* Y2S2Te (space group P-3m1): HSE computed Eg^dir 2.914 eV
* LuCuAl (space group P63mc), on the lattice of LuCuSn: HSE mean density of states in a window of roughly ±0.2 eV centred on EF 0.459 states/eV per atom
* Ba2Cd2O2SeTe (space group P3m1): SOGGA harmonic mean of the directional hole effective masses 0.334 m0
* HfNb₅ (space group C2/m, no. 12): PET-MAD-S 1.6 (machine-learned potential) (remark: without LO-TO splitting) highest-frequency Γ mode without LO–TO splitting 182 cm-1
* LT-TiPtGe, +1% uniaxial strain along [001]: LDA (remark: without LO-TO splitting) highest-frequency Γ mode without LO–TO splitting 252 cm-1
* LaPdCuZn (space group R3m, no. 160), -1.2% biaxial strain in the (11-20) plane: HSE volume per atom 20 Å3/atom
* Y₃ScAl₄Ge₄ (space group Cm, no. 8): r²SCAN volume per atom 20 Å3/atom
* 3R-tungsten(IV) sulfide (space group R3m, no. 160), +2.4% uniaxial strain along [1-100]: SCAN+rVV10 volume per atom 18 Å3/atom [experiment: unstrained WS2 (R3m): volume 17.74 Å³/atom (diffraction)]
* InGa₂AlAs₄ (space group P3m1, no. 156): HSE a-axis length 4.079 Å, lattice parameter c 13.47 Å, crystal density 4.969 g/cc, average nearest-neighbor distance ⟨dNN⟩ 2.483 Å
* LuSbBr₆ (space group C2, no. 5): rVV10 lowest zone-centre optic mode frequency (negative when imaginary) 38.36 cm-1
* BeAg2PbTe4 (space group I-42m): PET-OMAD-S (machine-learned potential) bulk modulus K 44 GPa
* rubidium hydride (RbH) (space group P6₃/mmc, no. 194): r2SCAN+D4 lowest zone-centre optic mode frequency (negative when imaginary) 55.88 cm-1, average ε∞ 2.687, long-wavelength refractive index n∞ averaged over polarisation directions 1.639, linear birefringence (e-ray index minus o-ray index) 0.015
* 27R-carborundum (space group R3m, no. 160), -2% uniaxial strain along [0001]: GFN1-xTB (tight binding) volume per atom 11 Å3/atom [experiment: unstrained SiC (27-layer polytype, R3m): volume 10.34 Å³/atom (diffraction)]
* Rb₅AuI₄ (space group I4/mmm, no. 139), +1% biaxial strain in the (001) plane: HISS computed bandgap energy 3.6 eV
* SnGe2SiO8 (space group C2/m): PET-OMat-S (machine-learned potential) bulk modulus K 200 GPa
* SrMg₃SnN₄ (space group Cm, no. 8): GGA-PBEsol Debye characteristic temperature from elastic data 454.8 K
* trihafnium tetranitride (Hf₃N₄) (space group R3̄m, no. 166): r²SCAN (remark: without LO-TO splitting) highest-frequency Γ mode without LO–TO splitting 722 cm-1
* Ti₂NbCN₂ (space group Imm2, no. 44): optPBE-vdW mean density of states in a window of roughly ±0.2 eV centred on EF 0.393 states/eV per atom
* Mg₆CdZn (space group I4/mmm, no. 139): LDA (VWN) mean density of states in a window of roughly ±0.2 eV centred on EF 0.384 states/eV per atom
* SrCo₂Ge₂ (space group I4/mmm, no. 139), on the lattice of SrRu2Ge2: optPBE-vdW mean density of states in a window of roughly ±0.2 eV centred on EF 0.675 states/eV per atom, spin polarization near the Fermi level 5.00 %, maximum atom-resolved spin moment 0.592 Bohr magnetons
* digallium pentatelluride (Ga₂Te₅) (space group I4/m, no. 87): GGA-PBEsol lowest zone-centre optic mode frequency (negative when imaginary) 59.85 cm-1, isotropic average of the lattice thermal conductivity tensor at 300 K 2.421 W/(m K), κL,c(300 K) 2.994 W/(m K), directionally averaged lattice thermal conductivity at 300 K without isotope scattering 2.463 W/(m K)
* LuHTeSe (space group Pm): HSE06+D3 computed Eg^dir 2.087 eV
* RbTlSiSe₃ (space group P1, no. 1): GGA-PBEsol harmonic mean of the directional hole effective masses 1.239 m0, Voigt–Reuss–Hill shear modulus 6.33 GPa, polycrystalline Young's modulus (Hill) 16.37 GPa, highest Gamma-point phonon wavenumber of the calculated cell 452.5 cm-1, mixing enthalpy with respect to P1̄ Tl₂SiSe₃ and P1̄ Rb₂SiSe₃ -2.269 meV/atom, Voigt-Reuss-Hill Poisson ratio ν_VRH 0.293
* KAlTe₂ (space group I4̄2d, no. 122): r²SCAN crystal density 3.668 g/cc, average nearest-neighbor distance ⟨dNN⟩ 2.843 Å, a-axis length 7.851 Å, lattice parameter c 9.438 Å, mean Te-site bond distance (CN = 2) 2.625 Å
* SnMoS₃Te (space group P3m1, no. 156), at 4 GPa: r2SCAN+D3(BJ) (remark: without LO-TO splitting) highest-frequency Γ mode without LO–TO splitting 442 cm-1
* SbInSe2 (space group Cm): LDA (remark: doubtful: it includes the strain energy of another functional's geometry) formation enthalpy -0.2 eV atom⁻¹
* Heusler Co₂MnGa (space group Fm3̄m, no. 225), -2% biaxial strain in the (111) plane: N12 computed bandgap energy 0.0 eV [experiment: unstrained Co2MnGa (L2_1 full Heusler, Fm-3m): band gap 0 eV (metallic, no gap)]
* NiCuSb₂ (space group P3̄m1, no. 164): HSE computed bandgap energy 0.0 eV
* ScCu₃Ga₂O₆ (space group P3̄m1, no. 164): HSE computed Eg^dir 3.632 eV
* ZrSn2S2Se4 (space group P3m1), -1.2% uniaxial strain along [0001]: rVV10 volume per atom 25 Å3/atom
* TaW₄ (space group R3̄m, no. 166): HSE lowest zone-centre optic mode frequency (negative when imaginary) 171.2 cm-1
* In₅Al₂As₅Sb₂ (space group R3m, no. 160): GGA-PBEsol volume per atom 28 Å3/atom